DFT results

Q: What does hybrid DFT (HSE06) give for monoclinic ordered SnSe0.5Te0.5 (P2_1/m, monoclinic)?
A: The theoretical bandgap is 0.9 eV.

Q: What does DFT-PBE give for monoclinic AlGaO3 (Cm, monoclinic) (+1.6% biaxial strain parallel to (001), zero out-of-plane strain)?
A: The energy relative to the unstrained structure is 5.989 meV/atom and the mean in-plane stress (negative in compression) is 6.076 GPa.

Experimentally, BaTiO3 (P4mm) has a highest zone-centre phonon of 515 cm⁻¹ (single crystal, Raman).
Task: estimate the DFT-PBEsol result for tetragonal BaTiO3 (P4mm) (remark: without LO-TO splitting).
Answer: top zone-centre optical mode 523 cm⁻¹

Q: What does revTPSS give for SnSiO4 (Cmmm)?
A: The theoretical bandgap is 2.0 eV.